Computed values

| formula | symmetry | case | functional | theoretical band gap [eV] | measured |
|---|---|---|---|---|---|
| CdSbO$_{2}$Br | P2$_{1}$/m | - | HSE06 | 3.05 | - |
| In$_{3}$PS$_{2}$ | P3m1 | - | HSE06 | 1.14 | - |
| KMn$_{2}$SbSe | I4mm | - | HSE06 | 1.34 | - |
| Ga$_{2}$Br$_{3}$Cl | Cm | start: r²SCAN | GW (G0W0@r2SCAN) | 4.77 | - |
| ScGa$_{2}$O$_{3}$(OH)$_{3}$ | Cm | - | r2SCAN+rVV10 | 4.74 | - |
| Li$_{2}$GeI$_{4}$ | Imma | - | r2SCAN | 2.44 | - |
| SrBi$_{2}$O$_{2}$F$_{4}$ | I4/mmm | - | PBEsol | 2.87 | - |
| KAsBr$_{4}$ | Pnna | - | HSE06 | 3.81 | - |
| YCuPb | P63mc | - | r2SCAN | 0.00 | - |
| Cs$_{2}$I$_{3}$Br | C2/m | - | HSE06 | 2.52 | - |
| Li$_{3}$VO$_{4}$ | Pmn2$_{1}$ | - | DD-r2SCANH | 7.56 | optical gap 3.87 eV (single crystal, UV-visible transmission edge) |
| Si$_{3}$O$_{4}$NF | Cm | - | HSE06 | 7.04 | - |
| Li$_{2}$AuPS$_{4}$ | C2 | - | r2SCAN | 1.93 | - |
| PdP$_{4}$S$_{5}$ | Cm | - | r2SCAN+rVV10 | 1.08 | - |
| RbCaH$_{2}$F | P4/mmm | - | HSE06 | 4.23 | - |
| K$_{3}$Au$_{3}$As$_{2}$ | R-3m | - | an optimally tuned hybrid with spin-orbit coupling | 1.25 | - |
| AlSBr | Pnma | - | HSE06 | 3.73 | - |
| Co$_{3}$AlO$_{6}$ | C2/m | - | HSE06 | 3.84 | - |
| ScTiTaO$_{6}$ | Cmmm | - | r2SCAN | 2.75 | - |
| ZnIn$_{2}$Te$_{4}$ | I-4 | - | HSE06 | 1.69 | band gap 1.4 eV (indirect, photoconductivity) |
| YBr3 | P63/mcm | - | HSE06 | 3.80 | - |
| MgAlB | F-43m | - | r2SCAN | 0.00 | - |
| Ag$_{5}$VS$_{4}$Cl$_{2}$ | Amm2 | - | HSE06 | 1.22 | - |
| RbHI2 | I4/mcm | - | r2SCAN+rVV10 | 4.13 | - |
| NiGeS | Pca2$_{1}$ | - | HSE06 | 0.39 | - |
| AlSiTe | R-3m | - | HSE06 | 1.50 | - |
| K$_{2}$VOF$_{5}$ | I4mm | - | HSE06 | 4.90 | - |
| PbBr$_{2}$ | Fm-3m | - | HSE06 | 3.62 | PbBr2 (Pnma): band gap 4.1 eV (8 K, two-photon excitation spectroscopy) |
| Bi$_{4}$Po$_{3}$ | R-3m | - | HSE06 | 0.00 | - |
| AgSb$_{6}$PTe$_{2}$ | R-3m | - | r2SCAN+rVV10 | 0.00 | - |
| CaHgB$_{4}$O$_{8}$ | P-1 | - | HSE06 | 5.24 | - |
| Cs$_{2}$ThO$_{3}$ | P6$_{3}$/mcm | - | HSE06 | 3.72 | - |